First-principles data

Formula; Space group; Case; observed; Method; Remark; Volume per atom [Å³ per atom]
AsHfPZr; R3m; -; -; N12; -; 18.0
scheelite-type LuO₄V; -; -; LuO4V (I41/amd): volume 12.80 Å³/atom (298 K, diffraction); mBEEF; -; 11.4
Au₃C₆KNa₂; C2/m; -; -; PET-OMAD-S (machine-learned potential); -; 19.9
L21 Co₂MnTi; -; -; -; r2SCAN; doubtful; 12.5
HfPt5; Cmmm; -; -; r2SCAN; -; 15.9
GeO₄Ti; I4̄m2; -2.4% equibiaxial strain in (110); -; HSE06; -; 10.6
F₆ReSr; R3̄; -; -; r2SCAN; -; 20.5
CsLa₂NaO₄; P6̄m2; -; -; PBEsol; -; 18.4
SSe₂TeTi₂; P3m1; -; -; rVV10; -; 23.5
Ca₂NaOSb; P4/mmm; -; -; r2SCAN; -; 21.3
MnNb₂Ta; Immm; -; -; LDA; -; 15.5
GePbTe₄; I422; +0.5% equibiaxial strain in (001); -; OFR2; -; 30.2
3R-MoSe₂; -; ε_[112̄0] = +0.75%, uniaxial; -; GFN1-xTB (tight binding); -; 20.3
AlCTi₂; R3̄m; -; -; OFR2; -; 13.8
RuSi₂Ti₂; Immm; +0.8% equibiaxial strain in (001); -; r2SCAN; -; 14.8
Bi₂SeTe₂; Immm; -; -; HISS; -; 34.1
CsF₆Ta; Fm3̄m; -; -; PET-MAD-S 1.6 (machine-learned potential); -; 29.3
AgF₃Sn; P1; -; -; PBEsol; -; 15.5
AlHfPd₅; P4/mmm; -; -; SevenNet-0 (machine-learned potential); -; 16.5
MoSe₆W; C2/m; -; -; GFN1-xTB (tight binding); -; 20.9
NaGeO6I; P312; -; -; PBEsol; -; 12.7
Br₂Cl₂PbSr; P4̄m2; -; -; PET-OMAD-S (machine-learned potential); -; 30.0
Mg₂SrZn₂; C2/m; -; -; r2SCAN; -; 25.1
I₆IrLiRb₂; P3̄m1; external pressure of 2 GPa; -; PBEsol; -; 32.6